First-principles data

Crystal; Space group; Case; Functional; Remark; Result; experimental value
mawsonite (Cu6Fe2SnS8); -; -; DFT-r2SCAN; not the ground state; heat of formation -0.44 eV per atom; -
PtCoAl; P63/mmc; -; DFT (LDA); -; calculated band gap Eg 0.00 eV; -
Ta2VMo5; I4/mmm; -; DFT-r2SCAN; -; average volume per atom 15.8 Å³ per atom; -
radium oxide (RaO); P6_3mc; -; DFT-HSE06; -; "calculated lowest direct band-gap energy E_dir 2.833 eV; G_VRH 7.09 GPa; Young's modulus (Voigt–Reuss–Hill average) 19.93 GPa; E − E_rocksalt 19.58 meV per atom; Poisson's ratio νH in the Hill approximation 0.406; longitudinal sound speed in the polycrystalline material 2.513 km/s"; -
C6H4ClN3; P-1; -; HSE06+D3(BJ); -; "calculated lowest direct band-gap energy E_dir 3.726 eV; directionally averaged hole effective mass (harmonic mean) 3.829 m_0"; -
Co2CuAl; P4/mmm; -; MACE-MPA-0 (machine-learned potential); -; lowest optical-branch frequency at the BZ center (negative for an imaginary mode) 99.23 1/cm; -
ordered Hg0.25Zn0.75Se0.125S0.125Te0.75; Cm; -; DFT-HSE06; doubtful: two programs disagree under PBEsol; calculated band gap Eg 1.02 eV; -
C7H4Br2O; P2_1; on the lattice of C7H4Cl2O; HISS; -; calculated lowest direct band-gap energy E_dir 3.947 eV; -
TaSn2; Fddd; -; DFT-PBEsol; -; average volume per atom 21.9 Å³ per atom; volume 22.04 Å³/atom (diffraction)
Mg4CuPdGe2; P-6m2; -1% uniaxial strain along [1-100]; BEEF-vdW; -; "DOS near EF (about ±0.2 eV) 0.375 states/eV per atom; strain energy per atom 0.320 meV per atom; uniaxial tensile stress (negative in compression) -0.544 GPa"; -
Rb3TcO4; I-42m; +1% uniaxial strain along [100]; mBJ; -; average electron effective mass 3.33 m_0; -
C26H17F2NO4; P-1; -; SevenNet-0+D3(BJ) (machine-learned potential); doubtful: the cell isn't fully relaxed; lowest optical-branch frequency at the BZ center (negative for an imaginary mode) 32.78 1/cm; -